{"compound": "Cd2Cl3Br", "space_group": "P-6m2", "method": "PBEsol", "density [g/cm³]": 3.780, "mean distance to the nearest neighbour [Å]": 2.552, "lattice constant a [Å]": 4.515, "lattice constant c [Å]": 10.23, "mean distance from the Cd site to its 5 nearest neighbours [Å]": 2.587}
{"compound": "K₄HfCO₆", "space_group": "Imm2, no. 44", "method": "PBEsol", "formation energy [eV per atom]": -2.0}
{"compound": "Ag₂In", "space_group": "P6₃/mmc, no. 194", "method": "PBEsol", "volume [Å³ per atom]": 19}
{"compound": "BaNi₂As₂O₈", "space_group": "R3̄, no. 148", "system": "constrained to the BaNi₂P₂O₈ lattice", "method": "TPSS", "remark": "doubtful", "mean electron effective mass [electron masses]": 4.42}
{"compound": "Mg3ZnO4", "space_group": "R-3m", "system": "-0.5% uniaxial strain along [11-20]", "method": "PBE", "remark": "without LO-TO splitting", "highest zone-center phonon frequency [cm⁻¹]": 632}
{"compound": "wurtzite AlSb", "measured": "AlSb (F-43m): smallest direct gap = 2.3 eV (300 K)", "method": "GW (G0W0@LDA)", "calculated smallest direct gap [eV]": 1.268}
{"compound": "BiFe2SbO6", "space_group": "Cm", "method": "HSE06", "net magnetic moment [μB per atom]": 1.0}
{"compound": "LuLaTe₆", "system": "nanosheet, under an in-plane biaxial strain of -1.2%", "method": "PBEsol", "density of states within about 0.2 eV of the Fermi level [states/eV per atom]": 0.219, "energy relative to the unstrained cell [meV/atom]": 3.957, "mean in-plane stress, positive in tension [N/m]": -2.610}
{"compound": "In3GaSe4", "space_group": "P3m1", "system": "-0.5% biaxial strain in the (11-20) plane", "method": "PBE+D3(BJ)", "calculated band gap [eV]": 0.3}
{"compound": "NiAs-type NiTe", "space_group": "P6₃/mmc, no. 194", "method": "WC", "calculated band gap [eV]": 0.0}
{"compound": "Y4SiO8", "space_group": "C2/m", "system": "at 1.5 GPa", "method": "CHGNet 0.3.0 (machine-learned potential)", "volume [Å³ per atom]": 14}
{"compound": "BaSrZr₂O₆", "space_group": "Pmm2, no. 25", "method": "PBEsol", "remark": "doubtful", "hole mass (harmonic mean over directions) [m_e]": 1.317}
{"compound": "Cs₂MoCdF₆", "space_group": "Fm3̄m, no. 225", "method": "r²SCAN", "calculated band gap [eV]": 0.2}
{"compound": "ZnRuP₂", "space_group": "R3m, no. 160", "system": "+1.6% equibiaxial strain in (0001)", "method": "PBEsol", "density of states within about 0.2 eV of the Fermi level [states/eV per atom]": 0.778, "mean Fermi velocity [10⁵ m/s]": 3.444, "energy relative to the unstrained cell [meV/atom]": 4.799, "mean in-plane stress, positive in tension [GPa]": 2.477}
{"compound": "Ba₂Zr₂Ti₃O₁₂", "space_group": "R3̄, no. 148", "system": "+3% [112̄0] uniaxial strain", "method": "SevenNet-l3i5+D3(BJ) (machine-learned potential)", "volume [Å³ per atom]": 13}
{"compound": "CdTaVO₆", "space_group": "P1̄, no. 2", "system": "P1̄ ordering, 33% unlike pairs", "method": "HSEsol", "remark": "doubtful: it includes the strain energy of another functional's geometry", "energy relative to the Cm order [meV/atom]": -16.68}
{"compound": "BiNbC₂", "space_group": "P3m1, no. 156", "method": "PET-OMat-S (machine-learned potential)", "remark": "doubtful: it includes the strain energy of another functional's geometry", "formation energy [eV per atom]": 0.8}
{"compound": "β-TaNO", "system": "(001) biaxial strain, ε∥ = -4.5%, ε⊥ = 0", "measured": "unstrained TaNO (P21/c): smallest direct gap = 2.67 eV (powder, optical)", "method": "PBE", "calculated smallest direct gap [eV]": 2.119}
{"compound": "ScTaO₄", "space_group": "P2₁/c, no. 14", "method": "SevenNet-0 (machine-learned potential)", "formation energy [eV per atom]": -3.2}
{"compound": "Sr2CaF6", "space_group": "Immm", "system": "+1.2% biaxial strain in the (001) plane", "method": "PBE+D3", "energy relative to the unstrained cell [meV/atom]": 1.845, "mean in-plane stress, positive in tension [GPa]": 1.567}
{"compound": "InBN₂", "space_group": "R3, no. 146", "system": "at 5 GPa", "method": "r²SCAN+D3(BJ)", "volume [Å³ per atom]": 12}
{"compound": "BaSrNb₂O₆", "space_group": "P4/mmm, no. 123", "system": "+4.5% [110]/[001] shear strain", "method": "SevenNet-l3i5 (machine-learned potential)", "energy relative to the unstrained cell [meV/atom]": 4.807, "shear stress [GPa]": 2.449}
{"compound": "HfPtS₄", "space_group": "P2/m, no. 10", "system": "-1.5% equibiaxial strain in (100)", "method": "r²SCAN+rVV10", "calculated band gap [eV]": 0.9}
{"compound": "Ga₅AlPAs₅", "space_group": "Pm, no. 6", "method": "GFN1-xTB (tight binding)", "lowest optical phonon at the zone centre (negative if imaginary) [cm⁻¹]": 45.44}
{"compound": "Si₂GeO₆", "space_group": "C222, no. 21", "system": "+0.8% equibiaxial strain in (001)", "method": "PBEsol", "calculated smallest direct gap [eV]": 4.651}
{"compound": "SnSSe", "system": "sheet", "method": "r²SCAN", "electron affinity [eV]": 5.3}
{"compound": "ordered InSe₀.₅S₀.₅", "space_group": "P6̄m2, no. 187", "method": "PBE+D4", "hole mass (harmonic mean over directions) [m_e]": 0.175}
{"compound": "ZrTi₂GeO₈", "space_group": "P2, no. 3", "system": "+3% [010] uniaxial strain", "method": "rigid-ion Morse (force field)", "energy relative to the unstrained cell [meV/atom]": 7.374, "uniaxial stress, positive in tension [GPa]": 6.668}
{"compound": "LiAlBr₄", "system": "nanosheet, constrained to the LiAlCl₄ lattice", "method": "PBE", "calculated smallest direct gap [eV]": 3.150}
{"compound": "CoNi2Cu", "space_group": "R3m", "system": "-2.4% uniaxial strain along [11-20]", "method": "PBE", "volume [Å³ per atom]": 11}
{"compound": "Pb4SSe2Te", "space_group": "C2/m", "system": "-1% uniaxial strain along [010]", "method": "PBEsol", "lattice constant a [Å]": 14.48, "lattice constant b [Å]": 4.296, "lattice constant c [Å]": 7.514, "density [g/cm³]": 8.274, "mean distance to the nearest neighbour [Å]": 3.028, "shortest distance from Se to its first shell of neighbours [Å]": 3.044}
{"compound": "MnGaTe₂I", "space_group": "P2/m, no. 10", "method": "r²SCAN", "density [g/cm³]": 5.319, "mean distance to the nearest neighbour [Å]": 2.790, "lattice constant a [Å]": 4.543, "lattice constant b [Å]": 8.005, "lattice constant c [Å]": 8.807, "β of the conventional cell [°]": 98.87}